Simulation summary

O3-CrNaO₂; hybrid DFT (HSE06); theoretical E_gap: 4.8 eV
Pb₂SiSe₄ in P2₁/c, #14; hybrid DFT (HSE06); theoretical E_gap: 2.2 eV
CaSr₂Si₂ in Immm, #71; DFT (r2SCAN); theoretical E_gap: 0.0 eV
Sr₂K₂TeO₆ in C2/m, #12; DFT (r2SCAN); theoretical E_gap: 3.0 eV
C₁₂H₁₇OP in P2₁, #4; hybrid DFT (HSE06); theoretical E_gap: 5.0 eV
clathrate-I Na₄Si₂₃; hybrid DFT (HSE06); theoretical E_gap: 0.0 eV; vs observed: band gap = 0 eV (type-I clathrate, metallic, no gap)
C18H12N4 in P-1; hybrid DFT (HSE06); theoretical E_gap: 2.2 eV
PtCaN in P4₂/mmc, #131; hybrid DFT (HSE06); theoretical E_gap: 0.0 eV
AlAuTe in C2/m, #12; hybrid DFT (HSE06); theoretical E_gap: 0.0 eV
Ni5InP in P4/mmm; hybrid DFT (HSE06); theoretical E_gap: 0.0 eV
Cr₆O₁₁ in P1̄, #2; hybrid DFT (HSE06); theoretical E_gap: 0.2 eV
ZnPt₃Sc₃ in Cmcm, #63; DFT (r2SCAN); theoretical E_gap: 0.0 eV